First-principles data

formula	symmetry	system	theory	remark	result	measured
Ga2 O5 Si1	P-1, No. 2	-	GLLB-SC	-	calculated excess of the least direct gap over the band gap in GLLB-SC 0.05 eV	-
Ca2 Ir1 Li1 N2	Pmmm, No. 47	-	a learned potential, harmonic, on a structure that the potential relaxed and DFT didn't	-	lowest optical phonon at Γ (negative if imaginary) by a learned potential 85 cm⁻¹; highest phonon at Γ without the LO shift by a learned potential 973 cm⁻¹; lowest phonon among the waves that double the cell (negative if imaginary) by a learned potential 39 cm⁻¹; most imaginary phonon (negative, or 0 if there is none) by a learned potential 0 cm⁻¹; top of the phonon spectrum by a learned potential 1064 cm⁻¹; mean phonon frequency by a learned potential 309 cm⁻¹	-
Ga5 Ir1 U1	P4/mmm, No. 123	-	r2SCAN	-	largest atomic moment 2.21 μB; magnetisation 0.00 T; size of the spin polarisation at Fermi level 0.0 %; lead of parallel spins over the best other order -117 meV per magnetic atom	-
In2 K2 S4 Si1	P21212, No. 18	-	r2SCAN	-	density 2.86 g/cm³; cohesive energy 3.51 eV/atom	-
Ba1 Cs1 I3	Pnma, No. 62	species: H2O	r2SCAN+rVV10	-	energy given off on taking up H2O 0.90 eV per molecule; mass that the first step takes up as H2O 2.8 %	-
C6 Ca1 Li2 P1	P3m1, No. 156	-	PBE	-	net moment 0.00 μB/atom	-
Sn5 Sr1	P6/mmm, No. 191	-	r2SCAN	-	volume 28.7 Å³/atom	-
rock salt MgS	Fm-3m, No. 225	-	r2SCAN	without LO-TO splitting	top optical phonon 237 cm-1	highest zone-centre phonon 240 cm⁻¹ (infrared spectroscopy)
CaSnN2	R-3m	-	a calculation of effective masses (r2SCAN on HSE06's structure, without spin-orbit coupling)	-	hole mass in the lightest direction 0.74 mₑ; hole mass in the heaviest direction 0.86 mₑ; holes' distance to the next band at their edge 0.47 eV; electrons' least distance to the next band, among the states near their edge 2.20 eV; holes' least distance to the next band, among the states near their edge 0.00 eV; mean mass of the heavier carrier in r2SCAN 0.78 mₑ	-
Ca1 Ir3 La1 Li1	R3m, No. 160	-	PBEsol	-	volume 17.8 Å³/atom	-
C4 Lu2 Mo1 Nb1	R-3m, No. 166	-	r2SCAN	-	energy of formation -0.51 eV/atom	-
PbO	I4/mmm	-	HSE06	-	net moment 0.00 μB/atom	-